Formula  Space group  System  experiment  Method  Remark  Result
orthorhombic TlHgCl3 (010)  Pnma  4.3 Å thick  -  GGA-PBEsol  -  CBM depth below vacuum 3.9 eV
Zr2InN  P63/mmc  Na substituting for Zr, 1 in 16  -  HSE06 hybrid DFT  -  mean density of states in a window of roughly ±0.4 eV centred on EF 0.291 states/eV per atom
Mg4Pb4TeS3Se4  P1  -  -  LAK  -  calculated E_gap 1.4 eV
ScAgGa  Immm  -  -  r²SCAN+D3(BJ)-ATM  -  mean density of states in a window of roughly ±0.2 eV centred on EF 0.623 states/eV per atom
monoclinic ordered BiSbS1.5Te1.5  Pm  ultrathin sheet, 1-layer-thick film  -  HSEsol+SOC  -  IP 5.5 eV
tetragonal Fe2RhAu  I4/mmm  -  -  PBEsol+SOC  -  mean density of states in a window of roughly ±0.2 eV centred on EF 0.695 states/eV per atom; maximum local spin moment 2.830 Bohr magnetons; maximum absolute site-resolved orbital moment m_orb 0.054 Bohr magnetons
rhombohedral ordered GeS0.25Se0.25Te0.5  R3m  -  -  HISS  -  calculated largest energy gap near the Fermi level 0.662 eV; calculated ε(lowest unoccupied) − ε(highest occupied) 0.662 eV
trigonal Ga8N5P3  P3m1  Se-on-N substitution (site 1 of 5), on 1 of 15 sublattice sites  -  AM05  -  calculated ε(lowest unoccupied) − ε(highest occupied) 0.000 eV
tetragonal USb2  P4/nmm  -  ordered moment 1.88 μB (for U)  r²SCAN+SOC  -  mean density of states in a window of roughly ±0.4 eV centred on EF 1.205 states/eV per atom; maximum local spin moment 1.942 Bohr magnetons; maximum absolute site-resolved orbital moment m_orb 2.070 Bohr magnetons
tetragonal ScAsS (100)  P4/nmm  7.3 Å thick  -  HSE06 hybrid DFT  -  calculated lowest direct band-gap energy E_dir 1.199 eV
hexagonal Zr2TiAl3  P6_3/mmc  -  -  HSE06 hybrid DFT  -  mean density of states in a window of roughly ±0.4 eV centred on EF 0.654 states/eV per atom
orthorhombic Mg3Ag3Zn2  Immm  -  -  HSE06 hybrid DFT  doubtful: it includes the strain energy of another functional's geometry  heat of formation -0.2 eV/atom